Calculated properties

- KTh2(AsO4)3 (space group C2/c): HSE06 hybrid DFT calculated minimum vertical gap between the valence and conduction bands 6.19 eV
- CsSr3Mg7Al9N16 (space group P1), (130) facet: r2SCAN meta-GGA (remark: may be polar) surface energy per unit area 1.4 J/m²
- Nb5Sb4 (space group I4/m), (110) surface, slab: large: RPBE E_ads(H) from RPBE 0.31 eV, ΔE_OH* (RPBE) -0.60 eV, difference in adsorption energy (H minus OH) calculated with the RPBE functional 0.91 eV
- RbB4CN3 (space group Pmma): HSE06 hybrid DFT calculated minimum vertical gap between the valence and conduction bands 2.54 eV, calculated Eg (with SOC) 2.01 eV
- ordered Ga0.5Al1.5O3 (space group Cm): HSEsol calculated minimum vertical gap between the valence and conduction bands 5.97 eV, calculated Eg (with SOC) 5.80 eV, density 4.35 g/cm3, decomposition energy (negative if stable) 27 meV atom⁻¹; vs lab value: Ga0.5Al1.5O3 (alloy, R-3c): band gap 7.88 eV (film, XPS energy-loss onset)
- Ra(NO3)2 (space group P2_1/m): HSE06 hybrid DFT calculated electronic band gap 5.2 eV
- CaCoSi2 (space group Pbcm), (110) facet, ISPIN = 1: r2SCAN meta-GGA work function φ 2.7 eV
- Sc2NiGe6 (space group Cmce): BEEF-vdW density 5.99 g/cm3, total density of states (TDOS) at EF 0.25 per eV per atom
- ordered Ca2Ge0.5Si0.5 (space group P2_1/m): r2SCAN meta-GGA net spin moment 0.0 μB per atom
- CaAu3Cd2 (space group P63/mmc), (10-13) surface: r2SCAN meta-GGA work function φ 3.8 eV
- CuHg (space group P4/nmm): r2SCAN meta-GGA heat of formation 0.2 eV atom⁻¹
- AgZn2AlO4 (space group Pmn2_1): r2SCAN meta-GGA net spin moment 0.0 μB per atom
- LiMgAu (space group F-43m): r2SCAN meta-GGA heat of formation -0.4 eV atom⁻¹
- NiPt2Si6 (space group P-3m1): r2SCAN meta-GGA average volume per atom 15 Å^3/atom
- Zn2OSe (space group I-42d): r2SCAN meta-GGA average volume per atom 16 Å^3/atom
- Ba3BiO5 (space group C2/m): r2SCAN+rVV10 heat of formation -2.4 eV atom⁻¹
- Ba3PtO4 (space group P-1): r2SCAN meta-GGA heat of formation -2.3 eV atom⁻¹
- Mg8ZnN6 (space group P6_3/mcm): r2SCAN meta-GGA shear modulus 79 GPa, Young's modulus E 194 GPa
- Pd4InAl (space group Pmn21): r2SCAN+rVV10 density 10.25 g/cm3, decomposition energy (negative if stable) 29 meV atom⁻¹, E_coh per atom 4.70 eV atom⁻¹, total density of states (TDOS) at EF 0.40 per eV per atom
- wurtzite BeTe: r2SCAN+rVV10 bulk modulus K 61 GPa; vs lab value: BeTe (zinc blende (B3), F-43m): bulk modulus 66.8 GPa (powder, 300 K)
- half-Heusler LiGaSn (space group F-43m), (110) facet: r2SCAN meta-GGA surface energy per unit area 0.6 J/m²
- NaTi5O4 (space group R3m): r2SCAN+rVV10 maximum local moment m_max 0.33 Bohr magnetons, spontaneous magnetization 0.04 T, unsigned degree of spin polarisation at EF 38 %, energy gain of the FM state over the most stable alternative spin configuration 19 meV per magnetic atom
- NaCu3O4 (space group Pm-3n): r2SCAN+U density 5.78 g/cm3, decomposition energy (negative if stable) 64 meV atom⁻¹, total density of states (TDOS) at EF 0.19 per eV per atom
- KNi2TiO3(AsO4) (space group R-3), (0001) surface: r2SCAN+U VBM depth below vacuum 4.6 eV